At the r2SCAN level, WN2 (P6_3/mmc, No. 194) shows a B_0 of 378 GPa.
According to r2SCAN, EuNiO2 (P4/mmm, No. 123) has a B_0 of 153 GPa.
At the PBE level, TbPtGe (Pnma, No. 62) shows a B_0 of 120 GPa.
According to r2SCAN, BaCu2O4 (Cmmm, No. 65) has a B_0 of 69 GPa.
According to r2SCAN, Ni2MnAl (I4/mmm) has a B_0 of 164 GPa.
According to r²SCAN+rVV10, Ge-fresnoite (Ba2TiGe2O8) (P4bm, No. 100) has a B_0 of 81 GPa.
According to r2SCAN, Sc2Ni2Hg (Cmmm, No. 65) has a B_0 of 101 GPa.
At the r2SCAN level, MoN (P-6m2, No. 187) shows a B_0 of 369 GPa. When MoN (hexagonal delta, P63mc) is measured, the bulk modulus is 335 GPa (powder, synchrotron XRD in diamond-anvil cell).
According to r2SCAN, Re3N (P-6m2) (no spin) has a B_0 of 417 GPa. Experiment gives Re3N (hexagonal, P-6m2) a bulk modulus of 395 GPa (powder, experimental bulk modulus from cited work).
According to r2SCAN, Li5AuAs2 (P63/mmc) has a B_0 of 40 GPa.
At the r2SCAN level, HfN (P6_3/mmc, No. 194) shows a B_0 of 274 GPa. Measurements on HfN (Fm-3m) find a bulk modulus of 260 GPa.
At the r2SCAN level, NdThRu3Si3 (P4/nmm, No. 129) shows a B_0 of 122 GPa.
At the r2SCAN level, MgAg3Al2 (P-3m1, No. 164) (spin-paired calculation) shows a B_0 of 94 GPa.
According to r2SCAN, CuNiPd2Te2 (P-4m2, No. 115) has a B_0 of 110 GPa.
According to r2SCAN, NiZrF6 (R-3, No. 148) has a B_0 of 14 GPa.
At the r2SCAN level, LuOs2Be3 (P6/mmm) shows a B_0 of 175 GPa.
At the PBE level, LaMg2Pd (Cmcm, No. 63) shows a B_0 of 54 GPa.
According to PBE, B2 RhAl has a B_0 of 196 GPa.
At the r2SCAN level, Mo4CrGeB2 (I4/mcm, No. 140) shows a B_0 of 261 GPa.
At the r²SCAN+rVV10 level, Ag2S (Cmcm) shows a B_0 of 46 GPa.
At the r2SCAN level, Pt2CuAl (P4/mmm, No. 123) shows a B_0 of 218 GPa.
At the PBE level, Ni6BeSi2 (P-62m, No. 189) shows a B_0 of 198 GPa.
According to PBE, RhBe3 (P63/mmc) has a B_0 of 163 GPa.
At the r2SCAN level, EuZnBiSb (I4/mmm, No. 139) shows a B_0 of 42 GPa.